* CdZnGa4O8 [F-43m], point defect Ni_Ga, 1 out of 8: DFT-PBEsol total spin moment m_s of the cell 0.999 μ_B, largest on-site spin moment 0.734 μ_B
* baddeleyite-type titanium(IV) oxide, (001) slab, d_slab = 4.9 Å: DFT-r2SCAN E_vac − E_VBM 7.82 eV [experimental value: TiO2 (P42/mnm): ionisation energy = 7.36 eV (single crystal, (001) face, photoelectron spectroscopy)]
* Mg2Cd3Te5 [P1], Sb substituting for Te (site 5 of 5), 1 in 15: DFT-PBE lattice parameter a 4.638 Å, length of lattice vector b 4.639 Å, c 19.21 Å, average distance from the dopant site to its 4 nearest neighbors 2.799 Å, relative change in volume per atom -0.172 %
* elemental iron (Fe) [Fm-3m], (001) slab, d_slab = 18.7 Å: DFT-PBEsol (remark: doubtful) D(E) averaged from about 0.2 eV below to about 0.2 eV above E_F 1.803 states/eV per atom
* ordered TaTe1.5S0.5, 2D sheet: DFT (LDA) E_vac − E_F 5.17 eV
* Ge3As4 [P-43m]: DFT-r2SCAN polycrystalline longitudinal sound velocity 4.423 km s⁻¹, shear sound speed (polycrystalline) 2.592 km s⁻¹, Debye characteristic temperature from elastic data 299.4 K
* BiSbTe2 [P3m1], neutral point defect Sb_Te (site 5 of 6), supercell size: 36 atoms: DFT (LDA) theoretical energy gap between occupied and unoccupied states 0.000 eV
* Nb3WTe6S2, sheet: DFT-PBEsol theoretical electronic band gap 0.00 eV
* InAlAsBi [R3m], (11-20) slab, d_slab = 11.2 Å: PET-OMAD-S (machine-learned potential) surface energy per unit area 0.45 J/m^2
* SnHfO4 [Cmmm], (100) slab, d_slab = 13.5 Å: LAK theoretical electronic band gap 2.09 eV
* Cd3Se2S [Imm2], (100) slab, d_slab = 4.3 Å: DFT-PBE surface energy per unit area 0.23 J/m^2
* VSnS3Se [P21/m]: PBE+D3(BJ) average layer-to-layer distance 5.530 Å
* GaS, sheet: DFT-PBE lattice parameter a 3.644 Å, length of lattice vector b 6.307 Å, mean distance to the closest neighbouring atom 2.371 Å, separation of the outermost nuclei along the surface normal 4.670 Å, average distance from S to its 3 nearest neighbors 2.371 Å
* Ni3AgCu2Sn2 [Cmmm]: DFT-PBE K_0 130 GPa
* ordered InP0.5Sb0.5 [P3m1], (11-20) slab, d_slab = 4.4 Å: DFT-PBE mean distance to the closest neighbouring atom 2.594 Å, geometric slab thickness excluding atomic radii 3.206 Å, minimum nearest-neighbour distance 2.517 Å
* Mn2CoPd [P4/mmm], (110) slab, d_slab = 4.1 Å: DFT-r2SCAN E_vac − E_F 4.39 eV